DFT results

PBE+D3(BJ) run on 4H-SnS2 (remark: without LO-TO splitting) finished: highest phonon wavenumber at q = 0 (without LO–TO splitting) = 352 cm^-1 [observed: SnS2 (P-3m1): highest zone-centre phonon = 339 cm⁻¹ (single crystal, room-temperature far-infrared reflectivity)]
PET-OMAD-S (machine-learned potential) run on rhombohedral WVHfC2 (R3m) (remark: without LO-TO splitting) finished: highest phonon wavenumber at q = 0 (without LO–TO splitting) = 678 cm^-1
SevenNet-0+D3(BJ) (machine-learned potential) run on NaMgHBr2 (P2/m) (remark: without LO-TO splitting) finished: highest phonon wavenumber at q = 0 (without LO–TO splitting) = 1848 cm^-1
GGA-PBEsol run on LaNi2 (Fd-3m), on the lattice of HfNi2 (remark: without LO-TO splitting) finished: highest phonon wavenumber at q = 0 (without LO–TO splitting) = 358 cm^-1
MACE-MPA-0 (machine-learned potential) run on LaYCr2O6 (R3) (remark: without LO-TO splitting) finished: highest phonon wavenumber at q = 0 (without LO–TO splitting) = 687 cm^-1
PET-MAD-S 1.6 (machine-learned potential) run on cubic Ti4C3N (Pm-3m), +3% uniaxial deformation along [001], cell otherwise fixed (remark: without LO-TO splitting) finished: highest phonon wavenumber at q = 0 (without LO–TO splitting) = 586 cm^-1
PET-OMAD-S (machine-learned potential) run on tetragonal ZrAlCN (P4/mmm) (remark: without LO-TO splitting) finished: highest phonon wavenumber at q = 0 (without LO–TO splitting) = 587 cm^-1
GFN1-xTB (tight binding) run on monoclinic Al7P6As (Cm) (remark: without LO-TO splitting) finished: highest phonon wavenumber at q = 0 (without LO–TO splitting) = 403 cm^-1
GGA-PBEsol run on TiSi (Cmmm) (remark: without LO-TO splitting) finished: highest phonon wavenumber at q = 0 (without LO–TO splitting) = 365 cm^-1
DFT-LDA run on FeSi (Pm-3m) (remark: without LO-TO splitting) finished: highest phonon wavenumber at q = 0 (without LO–TO splitting) = 333 cm^-1 [observed: FeSi (cubic B20, P213): highest zone-centre phonon = 454 cm⁻¹ (single crystal, 4 K, far-infrared reflectivity)]
SevenNet-l3i5 (machine-learned potential) run on tetragonal Ti2CaBaO6 (P4mm) (remark: without LO-TO splitting) finished: highest phonon wavenumber at q = 0 (without LO–TO splitting) = 823 cm^-1
GGA-PBEsol run on rhombohedral In4P2AsSb (R3m) (remark: without LO-TO splitting) finished: highest phonon wavenumber at q = 0 (without LO–TO splitting) = 309 cm^-1
GGA-PBEsol run on tetragonal TaZrCN (P4/mmm) (remark: without LO-TO splitting) finished: highest phonon wavenumber at q = 0 (without LO–TO splitting) = 610 cm^-1
PET-OMat-S (machine-learned potential) run on hcp Y (P63/mmc), +1.5% uniaxial strain along [11-20] (remark: without LO-TO splitting) finished: highest phonon wavenumber at q = 0 (without LO–TO splitting) = 145 cm^-1
GGA-PBE run on CaMgSeTe (R3m) (remark: without LO-TO splitting) finished: highest phonon wavenumber at q = 0 (without LO–TO splitting) = 257 cm^-1
rigid-ion Morse (force field) run on orthorhombic SnSiO4 (Cmmm), biaxial ε∥ = -1.5%, (100) plane (remark: without LO-TO splitting) finished: highest phonon wavenumber at q = 0 (without LO–TO splitting) = 965 cm^-1
GGA-PBEsol run on monoclinic InVO4 (C2/m) (remark: without LO-TO splitting) finished: highest phonon wavenumber at q = 0 (without LO–TO splitting) = 967 cm^-1 [observed: InVO4 (Cmcm): highest zone-centre phonon = 918 cm⁻¹ (Raman)]
PET-OMat-S (machine-learned potential) run on rhombohedral Hg2SSe (R-3m) (remark: without LO-TO splitting) finished: highest phonon wavenumber at q = 0 (without LO–TO splitting) = 161 cm^-1
MACE-MPA-0 (machine-learned potential) run on orthorhombic TaSi4CGe4 (Imm2) (remark: without LO-TO splitting) finished: highest phonon wavenumber at q = 0 (without LO–TO splitting) = 473 cm^-1
DFT-LDA run on trigonal Hg2SeTe (P3m1) (remark: without LO-TO splitting) finished: highest phonon wavenumber at q = 0 (without LO–TO splitting) = 169 cm^-1
GGA-PBE run on BC8 Si, biaxial ε∥ = -2%, (001) plane (remark: without LO-TO splitting) finished: highest phonon wavenumber at q = 0 (without LO–TO splitting) = 476 cm^-1 [observed: unstrained Si (Fd-3m): highest zone-centre phonon = 520 cm⁻¹ (Raman scattering)]
PBE+D3(BJ) run on trigonal HfSSe (P3m1) (remark: without LO-TO splitting) finished: highest phonon wavenumber at q = 0 (without LO–TO splitting) = 304 cm^-1
MACE-MPA-0 (machine-learned potential) run on orthorhombic TiZrPb2O6 (Pmm2) (remark: doubtful: it relaxed to a cell whose proportions differ from the given one's by over 8%; without LO-TO splitting) finished: highest phonon wavenumber at q = 0 (without LO–TO splitting) = 739 cm^-1
SevenNet-0 (machine-learned potential) run on monoclinic Ta3SnCGe3 (Cm) (remark: doubtful: it relaxed to a cell whose proportions differ from the given one's by over 8%; without LO-TO splitting) finished: highest phonon wavenumber at q = 0 (without LO–TO splitting) = 656 cm^-1